Calculated properties

Compound & Space group & Case & experiment & Theory & Remark & Result \\
\hline
tungsten disulfide (WS2) & - & neutral sulfur-site vacancy (V_{S}) in a sheet, supercell size: 36 atoms & - & hybrid DFT (HSE06) & - & computed widest DOS gap near the Fermi level EF 1.890 eV; computed gap between the highest occupied and lowest unoccupied levels 1.890 eV \\
Si3N4 & I41/amd & - & Si3N4 (amorphous): band gap 5.0 eV (stoichiometric) & HSEsol & - & computed widest DOS gap near the Fermi level EF 4.670 eV; computed gap between the highest occupied and lowest unoccupied levels 4.670 eV \\
MgMnSeTe & Pm & copper at the manganese position (Cu_{Mn}), 1 out of 8 & - & hybrid DFT (HSE06) & doubtful: the moment doesn't fit the electron count, so bands are partly filled on this k-mesh & computed widest DOS gap near the Fermi level EF 1.002 eV; computed gap between the highest occupied and lowest unoccupied levels 0.000 eV; net spin magnetisation per cell 5 Bohr magnetons; maximum spin magnetic moment on a single atom 4.438 Bohr magnetons \\
BiSb3Te6 & Cm & neutral Te vacancy (site 4 of 6), 30-atom cell & undoped BiSb3Te6 (alloy, R-3m): band gap 0.17 eV (FTIR absorption edge) & HSEsol & - & computed widest DOS gap near the Fermi level EF 0.218 eV; computed gap between the highest occupied and lowest unoccupied levels 0.218 eV \\
ordered Ge0.4Si0.6 & P-1 & arsenic at the silicon position (As_{Si}) (next to 3 Ge and 1 Si), 1 out of 18 & - & optB88-vdW & - & computed widest DOS gap near the Fermi level EF 0.473 eV; computed gap between the highest occupied and lowest unoccupied levels 0.000 eV \\
ordered WS1.75Se0.25 & Pm & - & - & GLLB-SC & - & computed widest DOS gap near the Fermi level EF 1.326 eV; computed gap between the highest occupied and lowest unoccupied levels 1.326 eV \\
HfTiZr2O8 & P-42m & - & - & HSE03 & - & computed widest DOS gap near the Fermi level EF 4.718 eV; computed gap between the highest occupied and lowest unoccupied levels 4.718 eV \\
ordered Mg0.375Zn0.625O & P3m1 & lanthanum at the magnesium position (La_{Mg}) (site 1 of 3), 1 out of 9 & - & DFT (PBEsol) & doubtful & computed widest DOS gap near the Fermi level EF 0.922 eV \\
gallium fluoride (GaF3) & R-3c & neutral gallium interstitial (Ga_{i}), supercell size: 32 atoms & undoped GaF3 (R-3c): band gap 9.8 eV & DFT (PBE) & - & computed widest DOS gap near the Fermi level EF 3.029 eV; computed gap between the highest occupied and lowest unoccupied levels 0.000 eV \\
Cd2ZnS2Se & P3m1 & gold at the zinc position (Au_{Zn}), 1 out of 4 & - & DFT (PBE) & doubtful: the moment doesn't fit the electron count, so bands are partly filled on this k-mesh & computed widest DOS gap near the Fermi level EF 0.535 eV; computed gap between the highest occupied and lowest unoccupied levels 0.000 eV \\
MgZnGeO4 & I212121 & - & - & HSE06@PBE & - & computed widest DOS gap near the Fermi level EF 4.249 eV; computed gap between the highest occupied and lowest unoccupied levels 4.249 eV \\
YBi2O4Br & P4/mmm & - & - & DFT (r2SCAN) & - & computed widest DOS gap near the Fermi level EF 1.809 eV; computed gap between the highest occupied and lowest unoccupied levels 1.809 eV \\